Calculated properties

Q: What does PBE give for Zr5Ga3 (P6_3/mcm)?
A: The bulk modulus B_0 is 105 GPa.

Task: estimate the r2SCAN+rVV10 result for W3Mo2Te6Cl6 (Cm).
Answer: V/N 25.0 Å³ per atom

Measurements on SrCuF4 (I4/mcm) find a volume of 14.16 Å³/atom (diffraction).
Task: estimate the r²SCAN result for SrCuF4 (I4/mcm).
Answer: V/N 14.1 Å³ per atom

Task: estimate the r2SCAN+rVV10 result for CsMnPdF6 (P4_1).
Answer: largest local moment 3.20 μB, saturation magnetization 0.16 T and energy of the lowest non-ferromagnetic order relative to the ferromagnetic state -25 meV per magnetic atom

Q: What does r²SCAN give for CsBe2(BO3)F2 (cesium beryllium borate fluoride) (R32)?
A: The calculated density is 3.36 g/cm^3, the energy relative to competing phases is -27 meV atom⁻¹ and the E_coh per atom is 5.79 eV per atom.

Q: What does r²SCAN give for CsLiMgI4 (I-4)?
A: The calculated density is 3.41 g/cm^3, the energy relative to competing phases is 25 meV atom⁻¹ and the E_coh per atom is 2.71 eV per atom.

Q: What does r²SCAN give for PtSe2 (platinum(IV) selenide) (P-3m1)?
A: The heat of formation is -0.46 eV per atom.

In experiments on HgIn2S4 (Fd-3m), the volume is 22.57 Å³/atom (diffraction).
Q: What does the learned potential PET-MAD, at its own relaxed structure and not DFT's give for HgIn2S4 (P-42c)?
A: The MLIP-relaxed volume is 26.06 Å³ per atom, the formation energy predicted by a machine-learning potential is -0.601 eV per atom and the ΔE above competing phases (ML potential) is 38 meV atom⁻¹.

Q: What does rev-vdW-DF2 give for ordered Cs0.5Li0.5TlCl3 (F-43m)?
A: The V/N is 27.2 Å³ per atom.

Q: What does r2SCAN+U give for YbNiO3 perovskite (P2_1/c)?
A: The computed minimum direct energy gap is 0.29 eV.

Q: What does r²SCAN give for Mn2TiBr7 (Cm)?
A: The calculated density is 4.09 g/cm^3, the energy relative to competing phases is 33 meV atom⁻¹ and the E_coh per atom is 3.34 eV per atom.

Task: estimate the HSE06 result for RbBaPdS7 (C2/m).
Answer: computed minimum direct energy gap 1.67 eV